Computed values

Task: estimate the DFT-LDA result for zinc-blende ZnSe.
Answer: bulk modulus 68 GPa
In experiments on it, the bulk modulus is 60 GPa (zincblende).

Q: What does HSE06 hybrid DFT give for CdSn3Zn2O6 in No. 99?
A: The calculated band gap is 0.9 eV.

Q: What does GGA-PBE give for MnVAs2Br2 in No. 6 (at 1.5 GPa)?
A: The net moment is 0.6 μB per atom.

Task: estimate the PET-OMat-S (machine-learned potential) result for ilmenite-type NaNbO3 in No. 148 (uniaxially strained by +2% along [11-20]).
Answer: volume 14 Å³ per atom
Experiment gives unstrained NaNbO3 (R-3) a volume of 12.83 Å³/atom (diffraction).